Calculated properties

Th2AcGeN5 (I4/mcm) / r2SCAN / splitting of the top two valence bands 0.00 eV
MgCr3S3O24Se3 (P1) / r2SCAN+U / ratio of bulk modulus to shear modulus 1.55 / speed of longitudinal sound waves 5.56 km/s / transverse wave speed cT 3.27 km/s / mean acoustic wave velocity 3.63 km/s / Debye temperature (ΘD) 457 K / minimal lattice thermal conductivity (k_min) 1.2 W/mK
Ag2BaSiSe3S (Cm) / r2SCAN+rVV10 / effective hole mass parallel to b 0.39 m_0 / mh at 9° to the (001) plane normal 0.40 m_0 / mh at 9° to [100] 0.70 m_0
PtNi14Mo (Amm2) / r2SCAN / formation enthalpy 0.0 eV/atom
AgPdF3 (P21/m) / r2SCAN / C44 25.6 GPa / C55 21.6 GPa / C66 18.7 GPa / C15 -14.5 GPa / C25 -7.8 GPa / C35 -15.0 GPa
SeS (C2) / GW (G0W0@r2SCAN) / theoretical bandgap energy 2.7 eV
CoTaLa (P4/nmm) / r2SCAN / number of electrons in occupied 3d states per Co atom 7.8 / normalized first moment of the occupied Co 3d projected density of states about EF -2.04 eV
BiYSe3 (P21/m) / r2SCAN+rVV10 / mean Y Bader volume 15.2 Å^3 / mean Bi Bader volume 24.3 Å^3 / mean Se Bader volume 36.6 Å^3
ordered In0.2Ga0.4Al0.4 (P4/mbm) / r2SCAN / ε″ (interband, 3 eV) 5.6 / ε″ (interband, 5 eV) 1.0
Zn5IrY6 (Cmmm) / r2SCAN / unscreened Drude plasma frequency ħω_p 3.20 eV / lowest principal unscreened plasma frequency 2.86 eV / energy of the lowest-lying plasmon 12.79 eV / solar absorptivity of the opaque material 46 % / luminous transmittance T_lum for a 10 nm thin film 29 % / spectral width of the hyperbolic regime 0.00 eV
γ-Ni / r2SCAN / nickel site moment 0.81 μB [observed: ordered moment 0.62 μB (for Ni, neutron scattering)]
Ba6Zn7F26 (C2/m) / r2SCAN / effective hole mass parallel to b 3.1 m_0 / hole effective mass along the c axis 24 m_0
Y2PtB10 (Pbam) / r2SCAN / ε″ (interband, 0.5 eV) 35 / ε″ (interband, 0.75 eV) 21 / ε″ (interband, 1 eV) 17 / ε″ (interband, 1.25 eV) 12 / ε″ (interband, 1.5 eV) 12 / ε″ (interband, 2 eV) 11
Li2ScHP2O8 (P21) / r2SCAN with spin–orbit coupling / valence-band spin splitting Δv 0.00 meV / spin splitting of the conduction band 0.00 meV
AgPd4La2Si3 (P-4m2) / r2SCAN / unscreened Drude plasma frequency ħω_p 4.32 eV / lowest principal unscreened plasma frequency 3.35 eV / energy of the lowest-lying plasmon 13.19 eV / localized surface plasmon resonance quality factor −ε1/ε2 at 633 nm 0.13 / solar absorptivity of the opaque material 42 % / luminous transmittance T_lum for a 10 nm thin film 36 %
Sr2SnSe3 (Immm) / r2SCAN+rVV10 / mean Sr Bader volume 19.3 Å^3 / mean Sn Bader volume 25.0 Å^3 / mean Se Bader volume 37.7 Å^3